GaFeLuO4 (space group R3m, no. 160), Fe_Lu (q = 0), 28-atom supercell | DFT (PBE) | mean outward NN displacement Δr around the defect -0.006 Å | largest displacement magnitude among host-lattice atoms 0.183 Å
SnGeSeS3 (space group P1) | DFT (PBEsol) | conduction-band effective mass 0.29 m0
CoW (space group P-6m2, no. 187), (11-20) surface plane, d_slab = 5.4 Å | DFT (PBEsol) | magnetic moment 0.27 μB/atom
PbSn2SSe2 (space group P-3m1), (10-10) surface, 7.3 Å film | DFT (PBE) | electron affinity 4.31 eV
SiCO4 (space group Cc, no. 9), (010) surface plane, d_slab = 7.8 Å | PBE+D3 (remark: doubtful: it includes the strain energy of another functional's geometry) | specific surface energy -0.07 J m⁻²
willemite-II trisilicon tetranitride, Vac_Si (q = 0), 28-atom supercell | DFT (PBE) | net spin magnetisation per cell 4 μB | maximum site-projected spin moment 0.742 μB
ordered Sn0.5Ge0.5Te (space group Cm, no. 8), (010) surface plane, d_slab = 4.3 Å | HSE06 hybrid DFT | theoretical Eg 0.90 eV
sodium bismuth disulfide (space group R-3m, no. 166), (11-20) surface plane, d_slab = 12.2 Å | r2SCAN meta-GGA | mean nearest-neighbour distance 2.655 Å | geometric slab thickness excluding atomic radii 10.12 Å | closest atom–atom distance 2.570 Å
WCoP (space group Pnma, no. 62), (010) surface plane, d_slab = 5.6 Å | rev-vdW-DF2 (remark: doubtful: it includes the strain energy of another functional's geometry) | specific surface energy 2.84 J m⁻²
wurtzite mercury(II) telluride (space group P63mc, no. 186), (11-20) surface plane, d_slab = 9.2 Å | SevenNet-0 (machine-learned potential) | specific surface energy 0.04 J m⁻²
monoclinic indium(II) selenide, freestanding sheet, thickness of 2 layers | HSE06@PBE | theoretical Eg 2.10 eV [experimental value: InSe (R3m): band gap = 1.62 eV (nanostructure, 4 layers, 300 K, Photoluminescence)]
NiFeMn (space group Pmmm, no. 47), (110) surface plane, d_slab = 6.0 Å | DFT (PBEsol) (remark: doubtful) | mean nearest-neighbour distance 2.399 Å | geometric slab thickness excluding atomic radii 4.047 Å | closest atom–atom distance 2.330 Å
ZnHgSSe (space group R3m, no. 160), Vac_S (q = 0), 28-atom supercell | DFT (PBEsol) | mean outward NN displacement Δr around the defect -0.350 Å | largest displacement magnitude among host-lattice atoms 0.659 Å
AlAg (space group I41/amd, no. 141), (001) surface plane, d_slab = 8.4 Å | r2SCAN meta-GGA | WF 4.54 eV
ScSbSe2Te (space group R3m, no. 160) | LAK | conduction-band effective mass 0.57 m0
FeCo (space group Imma, no. 74), (001) surface plane, d_slab = 12.1 Å | DFT (PBE) | WF 4.87 eV